{"compound": "WMoCrN3", "space_group": "R32, #155", "method": "SevenNet-l3i5 (machine-learned potential)", "bulk modulus [GPa]": 314}
{"compound": "CSi7", "space_group": "P-43m, #215", "method": "DFT (PBE)", "bulk modulus [GPa]": 104}
{"compound": "ordered Sb0.5PAs0.5Ga", "space_group": "Imm2, #44", "method": "PET-OMAD-S (machine-learned potential)", "bulk modulus [GPa]": 50}
{"compound": "Nb6BiSb", "space_group": "Pm-3, #200", "method": "PET-OMAD-S (machine-learned potential)", "bulk modulus [GPa]": 163}
{"compound": "epsilon-iron monosilicide", "method": "SevenNet-l3i5 (machine-learned potential)", "bulk modulus [GPa]": 187, "experimental value": "bulk modulus 160 GPa (B20, powder, neutron diffraction)"}
{"compound": "hcp aluminium", "space_group": "P63/mmc, #194", "method": "DFT-LDA", "bulk modulus [GPa]": 77, "experimental value": "Al (Fm-3m): bulk modulus 70 GPa"}
{"compound": "TaSbO5", "space_group": "Amm2, #38", "method": "SevenNet-0 (machine-learned potential)", "bulk modulus [GPa]": 181}
{"compound": "4H-SiC", "space_group": "P63mc", "system": "started as P63mc", "method": "DFT (PBE)", "bulk modulus [GPa]": 213, "experimental value": "bulk modulus 220 GPa (4H, 300 K, adiabatic, from measured elastic constants)"}
{"compound": "Sn4ZrGe5", "space_group": "R3m", "method": "MACE-MPA-0 (machine-learned potential)", "bulk modulus [GPa]": 49}
{"compound": "CoCu2Al", "space_group": "Cmmm, #65", "method": "SevenNet-l3i5 (machine-learned potential)", "bulk modulus [GPa]": 162}
{"compound": "Mg3Hg2ZnSe6", "space_group": "P3m1, #156", "method": "DFT (PBE)", "bulk modulus [GPa]": 45}
{"compound": "L21 MnNi2Si", "method": "r2SCAN meta-GGA", "bulk modulus [GPa]": 195}